| Formula | Symmetry | Method | Volume [Å³ per atom] | lab value |
|---|---|---|---|---|
| SrMgSe4 | I222 | r2SCAN+D3(BJ)-ATM | 25.5 | - |
| TiAgZnIn intermetallic | P4mm, No. 99 | DFT (PBEsol) | 16.9 | - |
| AgPt3 intermetallic | Pmmm, No. 47 | r2SCAN meta-GGA | 15.7 | AgPt3 (Pm-3m): volume 14.83 Å³/atom (diffraction) |
| Mg2CdHg4S7 | R3m | DFT (PBEsol) | 24.4 | - |
| TaMoIr10 intermetallic | C2/m, No. 12 | HSE06 hybrid DFT | 14.3 | - |
| ZrCo2Ge | Immm | PET-OMat-S (machine-learned potential) | 14.0 | - |
| TiRuNiAl intermetallic | P4mm, No. 99 | DFT (PBEsol) | 13.1 | - |
| CaAuAs (calcium gold arsenide) | P-62m, No. 189 | PET-OMAD-S (machine-learned potential) | 20.4 | - |
| Sc6Co2Ni3Pt intermetallic | I4mm, No. 107 | PET-OMat-S (machine-learned potential) | 16.1 | - |
| BaCaNb2B8 (barium calcium niobium boride) | Immm, No. 71 | r2SCAN meta-GGA | 11.3 | - |
| Ta2Si (tantalum silicide) | I4/mcm, No. 140 | r2SCAN meta-GGA | 16.0 | - |
| Zr4GaN2S | P-6m2 | vdW-DF3-opt1 | 15.3 | - |